Calculated properties

According to hybrid DFT (HSE06), ZnHg2Se2Te (I-4m2, #119) has a theoretical smallest valence-to-conduction band gap at the same k-point of 0.350 eV.

According to DFT (r2SCAN), YOH (F-43m) (on the lattice of LaOH) has a theoretical smallest valence-to-conduction band gap at the same k-point of 4.220 eV.

At the DFT (PBEsol) level, chalcopyrite CuAlSe2 (I-42d) (+3% biaxial strain in the (100) plane, other dimensions held) shows a theoretical smallest valence-to-conduction band gap at the same k-point of 0.649 eV. In experiments on unstrained CuAlSe2 (chalcopyrite, I-42d), the band gap is 2.7 eV (direct).

At the hybrid DFT (HSE06) level, Mg2BeTe2Se (Cm, #8) shows a theoretical smallest valence-to-conduction band gap at the same k-point of 2.436 eV.

At the hybrid DFT (HSE06) level, Ba2CdBi2 (Cmc21) (on the lattice of Ba2MgBi2) shows a theoretical smallest valence-to-conduction band gap at the same k-point of 0.449 eV.

According to hybrid DFT (HSE06), Ra2SrAl2As4 (C2/m) (on the lattice of Ba2SrAl2As4) has a theoretical smallest valence-to-conduction band gap at the same k-point of 0.707 eV.

At the DD-r²SCANH level, Ca2BiNbO6 (C2/m) shows a theoretical smallest valence-to-conduction band gap at the same k-point of 3.521 eV.

According to B1WC, C2HgN2Se2 (C2/m, #12) (at 1 GPa) has a theoretical smallest valence-to-conduction band gap at the same k-point of 3.042 eV.

At the r²SCANh level, KRbS5 (Cm, #8) (at the lattice parameters of RbKSe5) shows a theoretical smallest valence-to-conduction band gap at the same k-point of 2.101 eV.

According to r²SCAN+D3(BJ), ZnAg2Ba2O2Te2 (I4/mmm, #139) (at the lattice parameters of Ba2Ag2ZnO2Se2) has a theoretical smallest valence-to-conduction band gap at the same k-point of 0.867 eV.

At the TPSS level, Zn2OSe (P4/nmm, #129) shows a theoretical smallest valence-to-conduction band gap at the same k-point of 0.850 eV.

At the GW (G₀W₀@PBE) level, H2TeNF5 (P21, #4) shows a theoretical smallest valence-to-conduction band gap at the same k-point of 6.782 eV.

According to hybrid DFT (HSE06), UNa2F8 (I4/mmm, #139) has a theoretical smallest valence-to-conduction band gap at the same k-point of 4.882 eV and a hole effective mass (harmonic mean over directions) of 4.230 m₀.

According to DD-r²SCANH, CH3N3O2S (P-1) (+2% uniaxial strain along [001]) has a theoretical smallest valence-to-conduction band gap at the same k-point of 8.357 eV.

At the GW (G₀W₀@PBE) level, anatase (TiO2) ((001) plane strained biaxially by -3%) shows a theoretical smallest valence-to-conduction band gap at the same k-point of 4.268 eV. In experiments on unstrained TiO2 (anatase, I41/amd), the smallest direct gap is 3.98 eV (experiment quoted from earlier work).

At the r²SCAN+D3(BJ) level, LiRbSe (P4/nmm, #129) (ε_[100] = +2.4%, uniaxial) shows a theoretical smallest valence-to-conduction band gap at the same k-point of 3.090 eV.